Simulation summary

Fe3Ge (Fm-3m, No. 225) | MS2 | density of states within about 0.2 eV of the Fermi energy 0.842 states/eV per atom | avg. Fermi velocity vF 3.329 10⁵ m/s | spin polarization near the Fermi level -34.49 % | maximum atom-resolved spin moment 2.448 μ_B; vs measured: Fe3Ge (Pm-3m): ordered moment 2.2 μB (for Fe, magnetization and Mossbauer spectroscopy)
AuCuSn2 (P-3m1, No. 164), uniaxially strained by +1.5% along [0001] | GGA-PBEsol | density of states within about 0.2 eV of the Fermi energy 0.327 states/eV per atom | avg. Fermi velocity vF 11.22 10⁵ m/s | uniaxial stress (+ tensile, − compressive) 2.017 GPa